Simulation summary

1. ScGaAl2N4 [#6], +2.25% [010] uniaxial strain: hybrid DFT (HSE06) calculated smallest direct gap 4.362 eV
2. 1T-hafnium diselenide, under biaxial strain of +1% in the (0001) plane: GW (G0W0@PBEsol) calculated smallest direct gap 2.047 eV; vs measured: unstrained HfSe2 (1T, P-3m1): smallest direct gap 2.02 eV (reflectivity)
3. zinc-blende gallium nitride [#216], under biaxial strain of +2.4% in the (110) plane: HSE06@PBE calculated smallest direct gap 2.574 eV; vs measured: unstrained GaN (zincblende, F-43m): band gap 3.23 eV (298 K)
4. CdTiAs2 [#160]: hybrid DFT (HSE06) calculated smallest direct gap 1.347 eV
5. ZrO2 [Pca21]: DFT (r2SCAN) calculated smallest direct gap 4.593 eV; vs measured: ZrO2 (monoclinic, P21/c): smallest direct gap 5.3 eV (electron energy loss spectroscopy)
6. InAlO3 [#167]: mBJ calculated smallest direct gap 3.874 eV
7. BiSbTe3 [#10]: vdW-DF-cx calculated smallest direct gap 0.177 eV
8. WMo3O12 [#6]: DFT (PBEsol) calculated smallest direct gap 2.179 eV